Calculated properties

[r2SCAN+rVV10] Mg3TeSe2 (space group P-3m1): bulk modulus B = 62 GPa
[DFT (r2SCAN)] cubic Cr3NRh (space group Pm-3m): bulk modulus B = 161 GPa
[DFT (r2SCAN)] monoclinic Ca2Pd2Sb (space group C2/c): bulk modulus B = 70 GPa
[DFT (r2SCAN)] Sc5AsSe4 (space group Immm): bulk modulus B = 88 GPa
[DFT (r2SCAN)] MnFe3Al4 (space group P4/mmm): bulk modulus B = 130 GPa
[DFT (r2SCAN)] CsNdCuTe3 (space group Cmcm): bulk modulus B = 19 GPa
[DFT (r2SCAN)] monoclinic Ba2Bi2O5 (space group P21/c): bulk modulus B = 48 GPa
[DFT (r2SCAN)] tetragonal As3Cd4Cs (space group P4/mmm): bulk modulus B = 30 GPa
[DFT (r2SCAN)] monoclinic Ba8Mn8O21 (space group Pm): bulk modulus B = 107 GPa
[DFT (r2SCAN)] rhombohedral CuO2Zr4 (space group R-3m): bulk modulus B = 162 GPa
[r2SCAN+rVV10] Cu2InAlTe2Se2 (space group C2): bulk modulus B = 61 GPa
[DFT (r2SCAN)] LuAu2 (space group I4/mmm): bulk modulus B = 121 GPa
[r2SCAN+rVV10] chalcopyrite GeMgSb2: bulk modulus B = 46 GPa
[DFT-PBEsol] Zr4GaC3 (space group P63/mmc): bulk modulus B = 170 GPa
[r2SCAN+U] rhombohedral NiO2Pt (space group R-3m): bulk modulus B = 201 GPa
[DFT (r2SCAN)] hexagonal CuLi2P (space group P63/mmc): bulk modulus B = 64 GPa
[DFT (r2SCAN)] rhombohedral CrO3Sc (space group R-3): bulk modulus B = 206 GPa
[r2SCAN+D4] trigonal HfSeTe (space group P3m1): bulk modulus B = 27 GPa
[r2SCAN+rVV10] hexagonal AgBaBi (space group P63/mmc): bulk modulus B = 41 GPa
[r2SCAN+U] LiNbO3-type MgTiO3 (space group R3c): bulk modulus B = 178 GPa; vs expt.: MgTiO3 (R-3): bulk modulus 161 GPa (single crystal, high-pressure single-crystal X-ray diffraction)
[r2SCAN+rVV10] monoclinic Ag16PtSe8Sn7Te16 (space group Pm): bulk modulus B = 43 GPa
[DFT-PBEsol] tetragonal Ag8CaZn4 (space group I4/mmm): bulk modulus B = 99 GPa
[DFT (r2SCAN)] Ti5Co6Cu (space group P-3m1): bulk modulus B = 163 GPa
[DFT (r2SCAN)] rhombohedral Ba2Pt3 (space group R-3m): bulk modulus B = 69 GPa
[DFT (r2SCAN)] cubic MgRu2Si (space group Fm-3m): bulk modulus B = 212 GPa
[r2SCAN+U+rVV10] triclinic AsNiO3 (space group P1): bulk modulus B = 105 GPa
[r2SCAN+rVV10] Ni2Te4Br (space group Cmcm): bulk modulus B = 33 GPa
[DFT (r2SCAN)] monoclinic Lu5Te7 (space group C2/m): bulk modulus B = 55 GPa
[r2SCAN+rVV10] tetragonal Al8Pd4Sr (space group I4/mmm): bulk modulus B = 122 GPa
[r2SCAN+rVV10] CuGeSbTe (space group R3m): bulk modulus B = 59 GPa
[r2SCAN+rVV10] orthorhombic Ag2GeSeTe2 (space group Imm2): bulk modulus B = 50 GPa
[DFT-PBEsol] orthorhombic CdS2Y4 (space group Cmcm): bulk modulus B = 77 GPa